Computed values

PBE0@PBE predicts that Cl4 Cs6 O1 in R-3c (-1.6% uniaxial strain along [11-20]) has a theoretical bandgap of 4.5 eV.
DFT-PBE gives C1 P2 W3 in R32 an elastic stiffness coefficient c33 of 519.5 GPa and an elastic stiffness coefficient c44 of 177.5 GPa.
revPBE gives hexagonal close-packed elemental ruthenium (-2.4% biaxial strain in the (10-10) plane) a DOS near EF (about ±0.2 eV) of 0.782 states/eV per atom and a mean carrier speed at the Fermi energy of 6.873 10⁵ m/s.
DFT-PBE predicts that beta-Ga2O3 in C2/m (+3% biaxial strain in the (001) plane) has a d_max from Ga to its first coordination shell of 2.148 angstrom and an out-of-plane strain normal to (001) of -1.546 %.
DFT-r2SCAN predicts that ScNiBi in F-43m (on the lattice of YNiBi) has a maximum site-projected spin moment of 0.000 μ_B, a Poisson's ratio (Voigt–Reuss–Hill average) of 0.196, a longitudinal sound velocity vl (polycrystalline) of 3.850 km/s, a vt (polycrystal) of 2.368 km/s and a Debye temperature from elastic constants of 275.9 K.
DFT-PBE predicts that the manganese iron selenide MnFe5Se6 in P-3m1 (+2.4% biaxial strain in the (0001) plane) has a net spin moment of 0.5 μB/atom.
DFT-PBE gives the lead aluminum hafnium oxide PbAl2HfO6 in P4/mmm a Voigt–Reuss–Hill shear modulus of 118.9 GPa, a Young's modulus E in the Hill approximation of 296.1 GPa, an elastic stiffness coefficient c11 of 331.8 GPa, an elastic stiffness coefficient c12 of 153.8 GPa and an elastic stiffness coefficient c13 of 114.8 GPa.
DFT-PBE predicts that ScGa2AlO6 in R3 (+0.5% uniaxial strain along [11-20]) has a length of lattice vector a of 5.092 angstrom, a lattice constant c of 13.57 angstrom, a crystallographic density Dx of 5.010 g/cm3, a mean nearest-neighbour distance of 1.942 angstrom, a minimum first-shell coordination distance d_min of O of 1.905 angstrom and a d_max from O to its first coordination shell of 2.207 angstrom.
DFT-r2SCAN predicts that Al2 As1 Ga1 P2 in Imm2 (+4.5% shear strain between [001] and [100]) has a lowest zone-centre optic mode frequency (negative when imaginary) of 107.7 cm⁻¹.
In experiments on S1 Se1 W1 (alloy, P63/mmc), the optical gap is 1.77 eV (1 layer, micro-photoluminescence peak). GW (G₀W₀@PBE) gives S1 Se1 W1 in R3m a theoretical Eg (direct) of 2.244 eV.
MACE-MPA-0 (machine-learned potential) gives Al3 As1 Ga1 P3 in R3m a volume per atom of 21 Å³ per atom.
Experimentally, AgPO3 (P21/c) has a volume of 13.24 Å³/atom (293 K, diffraction). rev-vdW-DF2 predicts that silver(I) metaphosphate (AgPO3) in R3m has a volume per atom of 14 Å³ per atom.
DFT-PBE predicts that the tin platinum telluride SnPtTe4 in C2/m (remark: doubtful: it includes the strain energy of another functional's geometry) has a formation enthalpy of -0.2 eV/atom.
DFT-r2SCAN predicts that a freestanding sheet of tin magnesium zinc oxide Sn6MgZnO8 (+1% biaxial strain in its plane) has a hole effective mass (harmonic mean over directions) of 5.333 m_e, an elastic strain energy of 1.752 meV atom⁻¹ and an avg. in-plane σ2D (tension > 0) of 0.885 N/m.
DFT (LDA) predicts that the manganese titanium oxide MnTiO4 in Cmmm (remark: doubtful: the gap is so narrow that the bands may be crossed or inverted) has a theoretical bandgap of 0.1 eV.
In experiments on NiH (Fm-3m), the bulk modulus is 191 GPa (gamma2, fcc metal lattice with octahedral H (rocksalt), powder, 300 K, x-ray diffraction equation of state). DFT-PBEsol predicts that rock-salt nickel monohydride has an incompressibility of 226 GPa.
DFT-PBE predicts that As6 Ni3 Pd2 Si3 in I-43m has a formation enthalpy of 0.0 eV/atom.
DFT-r2SCAN predicts that the strontium zirconium tin oxide Sr2ZrSnO6 in I4/m (at 6 GPa) has a length of lattice vector a of 5.667 angstrom, a lattice constant c of 8.208 angstrom, a crystallographic density Dx of 6.062 g/cm3, a mean nearest-neighbour distance of 2.149 angstrom and an average of the 6 shortest interatomic distances from the Zr site of 2.065 angstrom.
DFT-r2SCAN predicts that the strontium calcium ruthenium oxide SrCaRu2O6 in Imm2 (remark: doubtful: it includes the strain energy of another functional's geometry) has a formation enthalpy of -2.1 eV/atom.
DFT-PBEsol gives Li3Ag3SbAs in P3m1 a volume per atom of 18 Å³ per atom.
DFT (LDA) predicts that the Ag-Cu-Sn compound Ag3Cu3Sn2 in Pmm2 (+1.5% biaxial strain in the (100) plane) has a d_max from Cu to its first coordination shell of 3.150 angstrom and an out-of-plane strain normal to (100) of -1.916 %.
HSE06@PBE predicts that OsSnSe in Pmn21 has a theoretical bandgap of 1.1 eV.
optB88-vdW gives the hafnium titanium sulfide HfTiS4 in P-3m1 (remark: without LO-TO splitting) a highest Γ-point phonon frequency of 351 cm⁻¹.
PET-OMat-S (machine-learned potential) gives Hf2RuNi in Immm an incompressibility of 168 GPa.
r2SCAN+rVV10 gives the barium lead zirconium oxide Ba2PbZrO6 in P4/mmm (remark: doubtful) a hole effective mass (harmonic mean over directions) of 1.227 m_e.
DFT-r2SCAN predicts that Co4N in Pm-3m (+2.4% uniaxial strain along [111]) has a net spin moment of 1.3 μB/atom.
rev-vdW-DF2 gives the barium zirconium titanium oxide Ba2ZrTiO6 in Amm2 (-1.5% biaxial strain in the (001) plane) an electron effective mass of 0.64 m_e.
DFT-PBE predicts that the tantalum niobium titanium nitride TaNbTiN3 in P-6m2 (+2% uniaxial strain along [11-20]) has a DOS near EF (about ±0.4 eV) of 0.371 states/eV per atom, an elastic strain energy of 6.189 meV atom⁻¹ and a uniaxial stress σ (positive in tension) of 9.442 GPa.
PET-MAD-S 1.6 (machine-learned potential) gives Hf2TiNb4N7 in Imm2 (remark: without LO-TO splitting) a highest Γ-point phonon frequency of 582 cm⁻¹.
MACE-MPA-0+D3(BJ) (machine-learned potential) predicts that C1 N4 Si2 in Aea2 (-2.4% biaxial strain in the (001) plane) has a volume per atom of 13 Å³ per atom.
DFT (LDA) gives the tin lead silicide SnPbSi in C2/m a DOS near EF (about ±0.2 eV) of 0.403 states/eV per atom, a Voigt–Reuss–Hill shear modulus of 14.80 GPa and a Young's modulus E in the Hill approximation of 40.13 GPa.
PET-OMAD-S (machine-learned potential) gives the aluminum niobium nitride Al3Nb3N8 in R-3m an elastic stiffness coefficient c44 of 60.98 GPa.